Computed values

[r²SCAN] Fe2Si3Ta3 (space group Cmcm, No. 63), NSP calculation: crystallographic density Dx = 11.22 g cm⁻³, cohesive energy per atom = 6.39 eV/atom, D(EF) = 0.613 per eV per atom
[HSE] villiaumite (sodium fluoride): magnetic moment = 0.00 μ_B/atom
[r²SCAN] manganese germanium nitride (space group I-42d, No. 122): magnetic moment = 0.00 μ_B/atom
[G0W0 with spin-orbit coupling] cinnabar mercury telluride: calculated energy band gap = 0.94 eV [lab value: HgTe (F-43m): band gap 0.0 eV (300 K)]
[DD-RSH-CAM with spin-orbit coupling] Cs2HBr (space group R-3m): calculated energy band gap = 5.85 eV
[GGA-PBE] Eu4MnS5 (space group I4, No. 79): atomic volume = 23.7 Å^3/atom
[r²SCAN] Ag5B2Mn2Pt (space group Pmmn, No. 59) (remark: the magnetic order is undecided): magnetic moment = 0.53 μ_B/atom
[r²SCAN] Al4Cu3O12Y (space group P-1, No. 2): atomic volume = 9.1 Å^3/atom
[r²SCAN] Mn2Sb2Sr3Te2 (space group R-3m, No. 166): magnetic moment = 0.00 μ_B/atom
[r²SCAN] K2LiCoH6 (space group Fm-3m): ΔEf = -0.29 eV/atom
[r²SCAN] NaCu4S3 (space group R-3m): atomic volume = 16.0 Å^3/atom
[r²SCAN] GdBiSb4 (space group P21/m): ΔEf = -0.41 eV/atom
[r²SCAN] Pt5Si2 (space group I4/m, No. 87): ΔEf = -0.69 eV/atom
[r²SCAN+rVV10] AuHgI3 (space group P2_1, No. 4), NSP calculation: crystallographic density Dx = 7.05 g cm⁻³, cohesive energy per atom = 1.97 eV/atom
[r²SCAN] LiPr2OsO6 (space group P21/c): ΔEf = -2.65 eV/atom
[r²SCAN] GdTiGe (space group P4/nmm): atomic volume = 21.5 Å^3/atom [lab value: volume 21.32 Å³/atom (diffraction)]